Calculated properties

We ran DFT (PBEsol) on rhombohedral Li<sub>2</sub>RbSb (space group R3m) and found that its formation energy is -0.5 eV per atom.
When trigonal Sn<sub>3</sub>HfS<sub>8</sub> (space group P-3m1) is calculated with GW (G₀W₀@r2SCAN), the computed band gap is 1.7 eV.
When orthorhombic HgCd<sub>4</sub>Se<sub>2</sub>Te<sub>3</sub> (space group Imm2) is calculated with Stillinger-Weber (force field) (remark: without LO-TO splitting), the highest zone-center phonon is 248 cm⁻¹.
We ran DFT-LDA on tetragonal La<sub>4</sub>GeP (space group P4/mmm) and found that its density of states within about 0.2 eV of the Fermi level is 0.806 states/eV per atom.
When orthorhombic Hf<sub>2</sub>PbSrS<sub>4</sub>O<sub>2</sub> (space group Imm2) is calculated with AK13 (remark: doubtful), the electron effective mass is 0.45 electron masses.
When Ga6Se5S (space group P3m1) (+2.4% uniaxial strain along [1-100], other dimensions held) is calculated with HSE06+D3(BJ) (remark: without LO-TO splitting), the highest zone-center phonon is 332 cm⁻¹.
We ran r2SCAN+rVV10 on monoclinic TeOBr<sub>2</sub>I<sub>2</sub> (space group C2/m) (on the lattice of WOBr2I2) (remark: without LO-TO splitting) and found that its highest zone-center phonon is 756 cm⁻¹.
When cubic strontium metasilicate (SrSiO<sub>3</sub>) (space group Pm-3m) (+1.5% uniaxial strain along [110]) is calculated with TM, the volume is 10 Å³ per atom. When unstrained SrSiO3 (C2/c) is measured, the volume is 14.87 Å³/atom (293 K, diffraction).
When SrMg2PtPb (space group I4mm) is calculated with MACE-MPA-0 (machine-learned potential) (remark: doubtful: it relaxed to a cell whose proportions differ from the given one's by over 8%), the shear modulus (Hill average) is 16.33 GPa, the Young's modulus (Hill average) is 43.16 GPa, the elastic constant C11 is 47.23 GPa, the elastic constant C12 is 37.04 GPa, the elastic constant C13 is 31.76 GPa and the elastic constant C33 is 69.09 GPa.
When rhombohedral AlZnSbTe (space group R3m) is calculated with HSE06 hybrid DFT, the computed band gap is 2.0 eV.
We ran r2SCAN meta-GGA on cubic Laves phase Ni<sub>2</sub>Y (on the lattice of CmNi2) and found that its density of states within about 0.2 eV of the Fermi level is 0.505 states/eV per atom and its largest spin moment on one atom is 0.000 μB.
We ran r2SCAN meta-GGA on monoclinic TlNa<sub>2</sub>KBrCl<sub>3</sub> (space group Pm) (+3% biaxial strain in the (001) plane) (remark: without LO-TO splitting) and found that its highest zone-center phonon is 164 cm⁻¹.
When hexagonal Al<sub>2</sub>GaN<sub>3</sub> (space group P6<sub>3</sub>mc) (at 16 GPa) is calculated with PET-OMat-S (machine-learned potential), the mean lattice thermal conductivity at 300 K is 176.1 W/(m K), the lattice thermal conductivity across the c axis at 300 K is 208.2 W/(m K), the lattice thermal conductivity along the c axis at 300 K is 111.9 W/(m K) and the mean lattice thermal conductivity at 300 K with a single isotope of each element is 187.9 W/(m K).
We ran r2SCAN-L on tetragonal Nb<sub>2</sub>TaTiGe<sub>2</sub> (space group P4mm) and found that its computed band gap is 0.0 eV.
When trigonal ordered Hg<sub>0.125</sub>Zn<sub>0.875</sub>Se (space group P3m1) is calculated with DFT (PBEsol), the elastic Debye temperature is 247.9 K.
We ran DFT (PBEsol) on tetragonal MgBaAsH (space group P4/nmm) and found that its formation energy is -0.8 eV per atom.
We ran HSE06 hybrid DFT on orthorhombic FeMnB<sub>2</sub> (space group Imm2) and found that its computed band gap is 0.0 eV.
We ran MACE-MPA-0 (machine-learned potential) on rhombohedral MgSrTe<sub>2</sub> (space group R-3m) and found that its bulk modulus is 39 GPa.
When rhombohedral ordered Ga<sub>0.25</sub>Al<sub>0.75</sub>N (space group R3m) (on the lattice of InAl3N4) is calculated with r2SCAN+D3(BJ), the lowest optical phonon at the zone centre (negative if imaginary) is 131.4 cm⁻¹, the mean electronic relative permittivity is 4.708, the long-wavelength refractive index (mean over directions) is 2.170 and the birefringence (extraordinary less ordinary index) is 0.011.
When SnSiO4 (space group Cmmm) is calculated with PET-OMAD-S (machine-learned potential), the volume is 10 Å³ per atom.
We ran DFT (PBEsol) on cubic ZrHf<sub>3</sub>C (space group Pm-3m) and found that its shear modulus (Hill average) is 65.32 GPa, its Young's modulus (Hill average) is 170.7 GPa, its elastic constant C11 is 233.8 GPa, its elastic constant C12 is 103.9 GPa, its elastic constant C44 is 65.58 GPa and its Poisson's ratio (Hill average) is 0.307.
When rhombohedral Zn<sub>3</sub>CdMgO<sub>5</sub> (space group R3m) is calculated with DFT (PBEsol), the hole mass (harmonic mean over directions) is 0.518 m_e, the shear modulus (Hill average) is 32.30 GPa, the Young's modulus (Hill average) is 89.40 GPa, the elastic constant C11 is 182.5 GPa and the elastic constant C12 is 99.30 GPa.
When hexagonal AlWB<sub>4</sub> (space group P6/mmm) is calculated with rev-vdW-DF2 (remark: doubtful: it includes the strain energy of another functional's geometry), the formation energy is -0.1 eV per atom.
When cubic RbCsTe (space group F-43m) is calculated with GW (G₀W₀@HSE06), the computed band gap is 3.4 eV.
We ran HSEsol on hexagonal ZnTiGe (space group P-6m2) and found that its volume is 15 Å³ per atom.
When orthorhombic AlIn<sub>4</sub>PAs<sub>4</sub> (space group Imm2) (at 1.5 GPa) is calculated with DFT-LDA (remark: doubtful: the gap is so narrow that the bands may be crossed or inverted), the computed band gap is 0.1 eV.
We ran rev-vdW-DF2 on tetragonal SnCeO<sub>4</sub> (space group P4/mmm) (remark: without LO-TO splitting) and found that its highest zone-center phonon is 564 cm⁻¹.
We ran DFT (PBEsol) on rhombohedral GaScAl<sub>2</sub>N<sub>4</sub> (space group R3m) and found that its elastic Debye temperature is 880.4 K.
When tetragonal BiZnTi (space group I4/mmm) (+3.6% shear strain between [110] and [001]) is calculated with r2SCAN+SOC, the density of states within about 0.2 eV of the Fermi level is 0.582 states/eV per atom, the energy relative to the unstrained cell is 3.749 meV/atom and the shear stress is 1.639 GPa.
We ran DFT (PBEsol) on rhombohedral Hf<sub>2</sub>MgC (space group R3m) (remark: without LO-TO splitting) and found that its highest zone-center phonon is 611 cm⁻¹.
When cubic ordered Mg<sub>0.75</sub>Hg<sub>0.25</sub>Te (space group P-43m) (at 6 GPa) is calculated with HSE06 hybrid DFT, the computed smallest direct gap is 2.195 eV.
We ran evGW0@r2SCAN on MgAgAs-type PtTiGe and found that its computed smallest direct gap is 2.386 eV.